Q: What does a calculation of effective masses (r2SCAN on HSE06's structure, without spin-orbit coupling) give for Ruddlesden-Popper Sr2SnO4 (space group I4/mmm, no. 139)?
A: The minimum eigenvalue of the hole effective-mass tensor is 0.95 m_e, the hole effective mass in the heaviest direction is 2.52 m_e, the energy separation to the next band at the valence band maximum is 0.41 eV, the smallest splitting between the lowest and next conduction bands near the conduction band minimum is 1.71 eV and the smallest energy separation to the next band among states near the valence band maximum is 0.26 eV.

Q: What does r2SCAN, for the best-conducting or the mean polarisation give for Sr4NiAu (space group Pmc21, no. 26)?
A: The ħω_p of the lowest plasmon (most conductive polarisation or polarisation average) is 4.53 eV.

Q: What does PBEsol give for IrGe (space group Pnma, no. 62)?
A: The resistivity of a square wire of width 8 nm at 300 K is 27.1 micro-ohm cm.

Q: What does HSE06 give for BaHCl (space group P4/nmm, no. 129)?
A: The calculated VBM–CBM gap is 4.46 eV.

Q: What does PBEsol, at 300 K with vibrations give for rocksalt ZrB (space group Fm-3m, no. 225)?
A: The finite-temperature volume V at 300 K (DFT-PBEsol, vibrations included) is 14.49 Å^3/atom.

Q: What does AMSET in r2SCAN with spin-orbit coupling give for BeGa2Te4 (space group I-4, no. 82)?
A: The μ_e (AMSET, 300 K) is 144 cm²/(V s), the peak n-type thermoelectric power factor S²σ at 300 K from AMSET is 16.4 μW/(cm K²) and the Seebeck coefficient calculated with AMSET at 300 K and an electron concentration of 10¹⁹ cm⁻³ is -246 μV K⁻¹.

Task: estimate the PBEsol with the coupling to phonons result for LuNb3H8 (space group Pm-3m, no. 221).
Answer: electronic specific heat coefficient γ 14.84 mJ/(mol K²)

Task: estimate the r2SCAN result for RaNbO3 (space group R-3m).
Answer: heat of formation -2.98 eV atom⁻¹

Q: What does PBE give for Ti3AlN (space group P63/mmc, no. 194)?
A: The magnetization M is 0.00 μB per atom.

Q: What does r2SCAN give for Na2AlBS4 (space group I-4, no. 82)?
A: The piezoelectric coefficient e_33 along the direction of its maximum is 0.69 C m⁻², the d_h is 0.0 pC/N, the maximum thickness-extensional electromechanical coupling k_t² is 6.7 %, the maximum effective transverse piezoelectric coefficient e31,f is 1.97 C m⁻² and the maximum piezoelectric energy-harvesting FOM (e31,f)²/(ε_0ε_r) is 34.2 GPa.

Task: estimate the HSE06 result for SrMgNiH4 (space group P213, no. 198).
Answer: calculated VBM–CBM gap 2.80 eV

Task: estimate the PBEsol result for NiTe (space group R-3m, no. 166).
Answer: temperature coefficient of resistivity (TCR) due to electron-phonon scattering at 300 K 0.35 % per K

Task: estimate the r2SCAN result for MgRh4Al3 (space group P4/mmm, no. 123).
Answer: r2SCAN square-wire resistivity ρ (w = 8 nm, T = 300 K) 25.3 micro-ohm cm

Q: What does r2SCAN give for SrHgSn (space group P63mc)?
A: The calculated VBM–CBM gap is 0.00 eV.

Task: estimate the r2SCAN result for LiDyIn2F6 (space group R3m, no. 160) (remark: 4f moments left out).
Answer: magnetization M 0.00 μB per atom

Q: What does r2SCAN+rVV10 give for vacancy-ordered double perovskite Rb2PdBr6?
A: The volume per atom is 30.4 Å^3/atom.
In the lab, it shows a volume of 27.94 Å³/atom (diffraction).

Task: estimate the Boltzmann equation in PET-MAD, on a structure that the potential relaxed and DFT didn't result for Hf5N4Se4 (space group P2/m) (temperature: 300).
Answer: average lattice thermal conductivity at 300 K from the Boltzmann transport equation with a machine-learned potential 5.25 W m-1 K-1, lattice thermal conductivity (LTC) along the highest-LTC direction, MLFF-based BTE, 300 K 7.75 W m-1 K-1, smallest principal value of the MLIP-based BTE lattice thermal conductivity tensor at 300 K 2.37 W m-1 K-1, ratio of maximum to minimum directional lattice thermal conductivity at 300 K from the Boltzmann transport equation with a machine learning interatomic potential 3.27, isotopically pure mean κ_L at 300 K (MLIP, BTE) 5.34 W m-1 K-1 and avg. phonon linewidth/frequency (300 K, BTE, ML potential) 1.2 %

Q: What does r2SCAN give for TbLuW2C3 (space group Cm, no. 8)?
A: The heat of formation is -0.43 eV atom⁻¹.

Task: estimate the r2SCAN result for half-Heusler LiMgBi.
Answer: volume per atom 25.8 Å^3/atom

Task: estimate the a learned potential, quasi-harmonic to first order, on a structure that the potential relaxed and DFT didn't result for Cu3Si5P8 (space group C2, no. 5).
Answer: direction-averaged linear CTE at 300 K (MLIP) 4.6 ×10⁻⁶ K⁻¹, average coefficient of linear thermal expansion between 300 and 1000 K from a machine-learned interatomic potential 5.7 ×10⁻⁶ K⁻¹, MLIP-predicted mode-averaged Gruneisen parameter at T = 300 K 0.76 and thermal pressure coefficient at 300 K from a machine-learning potential 1.45 MPa/K

Q: What does r2SCAN+rVV10 give for CrWHS4 (space group P3m1, no. 156)?
A: The ρ is 5.26 g/cm³ and the cohesive energy per atom is 4.53 eV atom⁻¹.

Task: estimate the r2SCAN result for rocksalt ZrN (space group Fm-3m, no. 225).
Answer: phonon-limited resistivity at 300 K along the most conductive direction (r2SCAN) 14.45 micro-ohm cm, ρ_max/ρ_min over crystal directions in r2SCAN 1, ρ_ph(77 K) from Ziman's formula with r2SCAN 1.39 micro-ohm cm, r2SCAN phonon-limited TCR at 300 K 0.42 % per K, Drude momentum relaxation time at T = 300 K calculated with r²SCAN 4.3 fs and intraband plasma energy at the r2SCAN level 8.90 eV
When ZrN (Fm-3m) is measured, the plasma energy is 8.07 eV (film, 295 K, Drude-Lorentz fit to published optical spectra).

Task: estimate the r2SCAN+rVV10 result for Cs6PtTe2 (space group Fm-3m).
Answer: volume per atom 45.4 Å^3/atom

Q: What does r2SCAN give for NbPt2 (space group Immm, no. 71)?
A: The bandwidth of hyperbolic dispersion is 0.00 eV, the CIELAB chroma is 2, the L* value is 78, the a* (+ red, − green) is 2, the b* component in CIE L*a*b* color space is -1 and the smallest principal value of ħω_p is 3.82 eV.

Q: What does r2SCAN give for CaCu3Zn2 (space group Cmmm, no. 65)?
A: The volume per atom is 15.6 Å^3/atom.

Q: What does RPBE against the same mixture give for Be2SiS4 (space group I-42m, no. 121) (compare: mixture)?
A: The RPBE energy relative to the mixture of competing phases is 98 meV per atom.

Task: estimate the a fit to the RPA's screening (on r2SCAN's bands) result for NaZnP (space group P4/nmm).
Answer: screening parameter μ 1.19 Å⁻¹

Q: What does r2SCAN give for LiNbO3-type MgSiO3?
A: The heat of formation is -2.85 eV atom⁻¹.
In the lab, MgSiO3 (I) shows a formation enthalpy of -1548.9 kJ/mol (298.15 K, HF solution calorimetry).

Task: estimate the r2SCAN+rVV10 result for SrP2O6 (space group P21/c).
Answer: ρ 3.24 g/cm³, E_hull (compound itself excluded from the hull) 52 meV per atom and cohesive energy per atom 5.63 eV atom⁻¹
Experiment gives SrP2O6 (amorphous) a density of 3.2 g/cm³.

Task: estimate the PBE0 result for CaAl2Si2O8 (space group P-3c1).
Answer: calculated VBM–CBM gap 7.39 eV

Q: What does r2SCAN give for PdAuAl4 (space group R-3m, no. 166)?
A: The smallest principal value of ħω_p is 7.88 eV, the solar-weighted absorptance of a planar surface is 21 %, the −ε_1/ε_2 at 633 nm is 4.90, the optical reflectance for 633 nm light is 90 % and the visible light transmittance of a film 10 nm thick is 70 %.

Q: What does vdW-DF-cx give for MoO3-II (space group P21/m)?
A: The ρ is 4.62 g/cm³.
As measured, MoO3 (molybdite, orthorhombic, Pnma) has a density of 4.692 g/cm³ (294 K).